DFT results

We ran PBEsol+D3 on Mg3HgO4 (Cmmm) (remark: doubtful: it includes the strain energy of another functional's geometry) and found that its ΔEf is -2.23 eV/atom.
When K3TaSeTe3 (No. 160) (uniaxial [1-100] strain of +0.8%) is calculated with DFT-r2SCAN, the average volume per atom is 38.0 Å3/atom.
In the lab, FePt (P4/mmm) shows an ordered moment of 2.8 μB (for Fe, by neutron diffraction, on a bulk sample). When L10 FePt (No. 123) is calculated with r2SCAN+SOC, the mean density of states in a window of roughly ±0.2 eV centred on EF is 0.612 states/eV per atom, the maximum atom-resolved spin moment is 3.243 μ_B and the largest orbital moment magnitude on any atom is 0.059 μ_B.
We ran DFT (LDA) on MgLa2GeO6 (No. 148) (pressure: 15 GPa) and found that its average volume per atom is 10.6 Å3/atom.
When MgBi2O6 (P-31m) is calculated with SevenNet-0 (machine-learned potential), the bulk modulus is 87 GPa.
We ran GW (G0W0 from r2SCAN) on MgGa2SiN4 (No. 121) (pressure: 6 GPa) and found that its theoretical band-gap energy is 4.85 eV.
When Na2AuH5 (No. 107) is calculated with DFT-PBEsol, the C13 is 13.34 GPa, the C33 is 34.44 GPa, the C44 is 12.98 GPa, the ν (Hill average) is 0.246, the polycrystalline longitudinal sound velocity is 2.990 km s⁻¹ and the transverse wave speed cT in a polycrystalline solid is 1.736 km s⁻¹.
We ran DFT-PBEsol on ordered Sn0.25Ge0.5Si0.25O2 (No. 81) (remark: without LO-TO splitting) and found that its highest Γ-point phonon frequency is 982 cm^-1.
When ordered Zr0.5Ti0.5SeTe (No. 156) (uniaxial [11-20] strain of -0.5%) is calculated with r2SCAN+D3(BJ) (remark: without LO-TO splitting), the highest Γ-point phonon frequency is 284 cm^-1.
When LiSb3O4Cl2 (No. 38) (+2% isotropic strain within the (100) plane) is calculated with DFT-PBEsol (remark: without LO-TO splitting), the highest Γ-point phonon frequency is 556 cm^-1.
When ordered In0.5Al0.5P0.25As0.75 (No. 156) (+2.4% isotropic strain within the (10-10) plane) is calculated with DFT-r2SCAN, the average volume per atom is 25.7 Å3/atom.
We ran DFT-PBEsol on YScZr (No. 156) and found that its elastic Debye temperature θD is 274.6 K.